Simulation summary

kotoite-type Mg<sub>3</sub>(BO<sub>3</sub>)<sub>2</sub>
functional: r2SCAN+D4
static dielectric constant: 7.0
measured: static permittivity = 7.2 (powder, microwave dielectric measurement)

rock-salt RbBr
functional: PBE0
static dielectric constant: 5.3
measured: static permittivity = 4.87 (NaCl structure, 300 K, 500 Hz to 20 MHz)

KVO<sub>3</sub> (space group Pbcm)
functional: HSE06+D3
static dielectric constant: 11.2
measured: static permittivity = 9.5 (single crystal, along Z)

weissbergite (TlSbS<sub>2</sub>) (space group P-1)
functional: revPBE+D3
remark: D3 may have made this false
static dielectric constant: 52.2
measured: static permittivity = 11.891 (300 K)

scheelite-type EuWO<sub>4</sub>
functional: LDA
static dielectric constant: 24.0
measured: static permittivity = 7.3 (scheelite type, at 450 kHz)

CaF2 (space group Fm-3m)
functional: BLYP
static dielectric constant: 8.8
measured: static permittivity = 6.76 (at 100 kHz)

monoclinic Al<sub>2</sub>Mo<sub>3</sub>O<sub>12</sub>
functional: r2SCAN+rVV10
static dielectric constant: 6.8

double perovskite Sr<sub>2</sub>YTaO<sub>6</sub>
functional: PBE+D3
static dielectric constant: 28.2
measured: Sr(Y0.5Ta0.5)O3 (alloy, perovskite): static permittivity = 28 (ceramic, microwave frequency)

fluorite-type SrCl<sub>2</sub>
functional: HSE06
static dielectric constant: 7.8
measured: static permittivity = 9.2 (at 3.75 MHz)

α-Al<sub>2</sub>O<sub>3</sub> (space group R-3c)
functional: HSE06
static dielectric constant: 10.0
measured: static permittivity = 9.8 (α, corundum)

B1 LiCl
functional: r2SCAN0
static dielectric constant: 12.1
measured: static permittivity = 12 (table mostly at 300 K)

CaGa2O4 (space group Pna21)
functional: HSEsol
static dielectric constant: 11.3
measured: CaGa2O4 (phase not stated): static permittivity = 10.6 (ceramic, at microwave frequency, sintered at 1275 C)

Bi<sub>4</sub>Si<sub>3</sub>O<sub>12</sub> (space group I-43d)
functional: r²SCAN
static dielectric constant: 15.4
measured: static permittivity = 13.7 (eulytite, single crystal, 298 K)

B1 KI
functional: revPBE
static dielectric constant: 7.0
measured: static permittivity = 4.94 (cubic, at 2 MHz)

cochromite (CoCr<sub>2</sub>O<sub>4</sub>)
functional: r2SCAN+D3, with HSE06's ε∞
remark: D3 may have made this false
static dielectric constant: 10.4

WMnO4 (space group P2/c)
functional: PBE
static dielectric constant: 20.6
measured: static permittivity = 16.5 (298 K, component 33, at 5 to 500 kHz)

CaV<sub>2</sub>O<sub>6</sub> (space group C2/m)
functional: r2SCAN+D3
static dielectric constant: 11.6
measured: static permittivity = 10.2 (monoclinic, ceramic, microwave frequency, 95.5% dense)

melilite-type Ca<sub>2</sub>MgSi<sub>2</sub>O<sub>7</sub>
functional: revPBE+D3
static dielectric constant: 11.2
measured: static permittivity = 8 (along c, 295 K, capacitance)

rock-salt PbTe (space group Fm-3m)
functional: r2SCAN+D4
static dielectric constant: 432.0
measured: static permittivity = 425 (rock-salt)

BaEr2ZnO5 (space group Pnma)
functional: revPBE
static dielectric constant: 24.3
measured: static permittivity = 16.3 (ceramic, at 9.9 GHz)

scheelite SrWO<sub>4</sub>
functional: RPBE
static dielectric constant: 10.7
measured: static permittivity = 8.1 (scheelite, ceramic, at microwave frequency)

bixbyite Sc<sub>2</sub>O<sub>3</sub>
functional: B3LYP
static dielectric constant: 15.7
measured: static permittivity = 14.5

zinc-blende InP (space group F-43m)
functional: revPBE
static dielectric constant: 15.2
measured: static permittivity = 12.61 (298 K, infrared)

fluorite-type BaF<sub>2</sub>
functional: HSE06
static dielectric constant: 8.3
measured: static permittivity = 7.33 (fluorite)

2H-ZnS
functional: HSEsol
static dielectric constant: 8.0
measured: ZnS (sphalerite, F-43m): static permittivity = 8.3 (mineral)

BiSbTeSe<sub>2</sub> (space group R3m)
functional: B3LYP
remark: it relaxed far from the starting structure
static dielectric constant: 164.0
measured: BiSbTeSe2 (alloy, R-3m): static permittivity = 200 (in the basal plane, Drude-Lorentz fit of far-infrared reflectivity)

CdI2-type CoBr<sub>2</sub>
functional: r2SCAN, with HSE06's ε∞
static dielectric constant: 5.9

Sr(N<sub>3</sub>)<sub>2</sub> (space group Fddd)
functional: PBE+D3
static dielectric constant: 6.6
measured: static permittivity = 8.3

LiZnPO4 (space group Cc)
functional: revPBE+D3
static dielectric constant: 6.1

SmPO4 (space group P21/c)
functional: revPBE+D3
static dielectric constant: 11.9
measured: static permittivity = 11.1 (ceramic, microwave frequency)

tetragonal BaMoO<sub>4</sub>
functional: revPBE
static dielectric constant: 12.1
measured: static permittivity = 8.6 (polycrystal, microwave dielectric measurement)

La<sub>2</sub>Ti<sub>2</sub>O<sub>7</sub> (space group P2<sub>1</sub>)
functional: r²SCAN
static dielectric constant: 61.5
measured: static permittivity = 50 (ceramic)